Computed values

DFT-HSE06 run on NaSi2BO6 [I-4] finished: theoretical least direct gap = 7.54 eV
DFT-HSE06 run on molybdic oxide [#6] finished: theoretical band gap = 0.08 eV [experiment: MoO3 (Pnma): band gap 2.9 eV (direct)]
DFT-r2SCAN run on TaMoC [P21212] finished: volume = 13.0 Å³/atom
DFT-PBEsol run on Zr4EuS5 [#187] finished: energy to lift an f electron into the empty bands, in the Hubbard-I limit = 1.0 eV
DFT-r2SCAN run on CuK4O4 [#82] finished: volume = 19.7 Å³/atom
r²SCAN+rVV10 run on Ba2GeAs2 [#14] finished: theoretical band gap = 0.67 eV
DFT-r2SCAN run on PtSrSbF [#129] finished: magnetic moment = 0.00 μB/atom
DFT-r2SCAN run on Pt5Ga3 [Cmmm] finished: volume = 14.9 Å³/atom [experiment: volume 14.74 Å³/atom (diffraction)]
DFT-HSE06 run on AgCsCl2 [#129] finished: theoretical band gap = 3.78 eV [experiment: AgCsCl2 (Cmcm): optical gap 4.17 eV (powder, UV-vis spectrum)]
DFT-PBE run on Sn4PdCs4 [#15] finished: formation energy = -0.36 eV/atom
DFT-PBE run on Rb2TiBr6 [Fm-3m] finished: magnetic moment = 0.00 μB/atom
r²SCAN+rVV10 run on Mg2Na2OS2 [#139] finished: formation energy = -1.86 eV/atom
DFT-HSE06 run on VFeO3 [#148] finished: formation energy = -2.27 eV/atom
r²SCAN+U run on Li4Cr2TcO7 [P1] finished: formation energy = -2.24 eV/atom
r²SCAN+rVV10 run on DyB2O4I [P-1] (remark: 4f levels left out) finished: theoretical band gap = 4.12 eV
DFT-PBE run on nickel diphosphide [#58] finished: formation energy = -0.41 eV/atom [experiment: NiP2 (C2/c): formation enthalpy -0.4457 eV/atom (powder, thermochemical tables)]
vdW-DF3-opt2 run on silver tetrafluoroaurate [#140] finished: magnetic moment = 0.00 μB/atom
DD-r²SCANH run on Na3VO4 [Pmn21] finished: theoretical band gap = 8.20 eV
DFT-r2SCAN run on Pt3V [#221] finished: magnetic moment = 0.34 μB/atom [experiment: saturation moment per atom 0.025 μB (4.2 K, high-field magnetization to 150 kOe)]
DFT-PBE run on GaRuSc2 [#225] finished: formation energy = -0.59 eV/atom
DFT-r2SCAN run on LiBaP7 [P-1] finished: formation energy = -0.51 eV/atom
r²SCAN+U run on Co2CaO4 [#11] finished: density = 4.93 g/cm³, energy above competing phases = -38 meV/atom
DFT-PBE run on AgCa5Li2 [#140] finished: magnetic moment = 0.00 μB/atom
DFT-HSE06 run on Sc2CBrCl [#156] finished: theoretical least direct gap = 2.01 eV